Simulation summary

With DFT (LDA), we obtain for diopside (CaMgSi2O6) (space group C2/c) a V/N of 10.6 Å^3/atom. In experiments on it, the volume is 10.98 Å³/atom (diffraction).

With DFT-PBEsol, we obtain for PtAuIn4 (space group R-3m, No. 166) (+1.5% biaxial strain in the (0001) plane) a V/N of 22.6 Å^3/atom.

Calculations on CoCuAl2 (space group P-6m2, No. 187) with DFT-PBE yield a ρ of 5.618 g/cc, a mean distance to the closest neighbouring atom of 2.492 Å, an a of 2.764 Å, a c-axis length of 7.883 Å and a mean bond length between the Co site and its 12 nearest neighbours of 2.606 Å.

With PET-OMat-S (machine-learned potential), we obtain for CsSrBr3 (space group Pnma) a heat of formation of -2.17 eV per atom.

Calculations on InBNSb (space group Cm) with DFT (LDA) yield a V/N of 17.5 Å^3/atom.

With DFT-PBE, we obtain for ordered Ga0.5ScAl0.5BN3 (space group Cm, No. 8) a V/N of 10.5 Å^3/atom.

Calculations on CdZn2S3 (space group P3m1, No. 156) (-1.2% uniaxial strain along [1-100]) with DFT-PBE yield a V/N of 21.9 Å^3/atom.

With DFT-PBE, we obtain for LuTaO4 (space group P-4m2, No. 115) an a of 3.550 Å, a c-axis length of 5.324 Å and a ρ of 10.39 g/cc. Experimentally, LuTaO4 (phase not stated) has a density of 9.75 g/cm³.